PET-OMat-S (machine-learned potential) predicts that the (1 0 0) surface plane of Hf<sub>4</sub>N<sub>3</sub> in I4/mmm (9.1-Å-thick slab) has a specific surface energy of 1.6 J m⁻².

vdW-DF-C09 gives Hg<sub>In</sub> in InAlSb<sub>2</sub> in R3m (sublattice concentration 1/7) (remark: doubtful: it includes the strain energy of another functional's geometry) an energy of substitution of 0.7 eV.

Experiment gives SiO2 (P42/mnm) a = 4.179, c = 2.665 Å (powder) and a density of 4.28 g/cm³ (stishovite, calculated from X-ray cell). r2SCAN meta-GGA gives stishovite (silicon dioxide) a unit cell dimension a of 4.183 Å, a cell length c of 2.673 Å, a mass density of 4.266 g/cm^3, a mean nearest-neighbour (NN) spacing of 1.762 Å and a mean Si–neighbor distance (6 nearest neighbors) of 1.778 Å.

rev-vdW-DF2 gives neutral Hf<sub>i</sub> in HfWN in P31m (27-atom cell, μ<sub>i</sub> = μ<sub>i</sub>(pure element)) (remark: doubtful: it includes the strain energy of another functional's geometry) a formation enthalpy of 8.7 eV.

WC predicts that the (11-20) surface of SnSi2Ge3 in P3m1 (4.1 Å film, hydrogen-capped) (remark: doubtful: it includes the strain energy of another functional's geometry) has a surface formation energy with respect to the bulk and H<sub>2</sub> molecules of 0.146 J m⁻².

DFT (PBE) predicts that Hf<sub>6</sub>FeSb<sub>2</sub> in P-62m has a density of states within about 0.4 eV of the Fermi energy of 0.809 states/eV per atom.

Measurements on SrTiO3 (Pm-3m) find an electronic permittivity of 5.2 (perovskite) and a refractive index of 2.38 (cubic perovskite, single crystal, n0). Measurements on SrTiO3 (phase not stated) find a size of the birefringence of 0.001 (single crystal, 99% 18O-substituted, ferroelectric, approximate low-temperature maximum, zero field, rotating analyzer). DFT (PBE) gives tausonite (STO) a ⟨ε<sub>∞</sub>⟩ of 6.333, a mean long-wavelength refractive index of 2.517 and a double refraction (n<sub>e</sub> − n<sub>o</sub>) of 0.000.

rSCAN predicts that BeGeAs2 in P3m1 has a density of states within about 0.2 eV of the Fermi energy of 0.034 states/eV per atom.

DFT (PBEsol) gives a two-dimensional crystal of Ga<sub>6</sub>Te<sub>5</sub>Se a mean in-plane stiffness (2D Young's modulus) of 60.41 N/m.

DFT (PBE) predicts that FePtGeSi in P2<sub>1</sub> (remark: doubtful; without LO-TO splitting) has a highest phonon wavenumber at q = 0 (without LO–TO splitting) of 419 cm^-1.

DFT (PBEsol) predicts that Fe2Co2NiPt3 in I4mm has a density of states within about 0.4 eV of the Fermi energy of 1.108 states/eV per atom, a near-E<sub>F</sub> spin polarization of -41.36 %, a largest local spin magnetic moment μ<sub>spin</sub> of 2.712 μ_B and an energy of mixing ΔE<sub>mix</sub> (reference states: FeCoNi<sub>2</sub> and FeCoPt<sub>2</sub>, both in space group P4mm) of -3.616 meV/atom.

PET-OMat-S (machine-learned potential) gives InBP2 in R3m a second-order elastic constant C<sub>44</sub> of 47.00 GPa.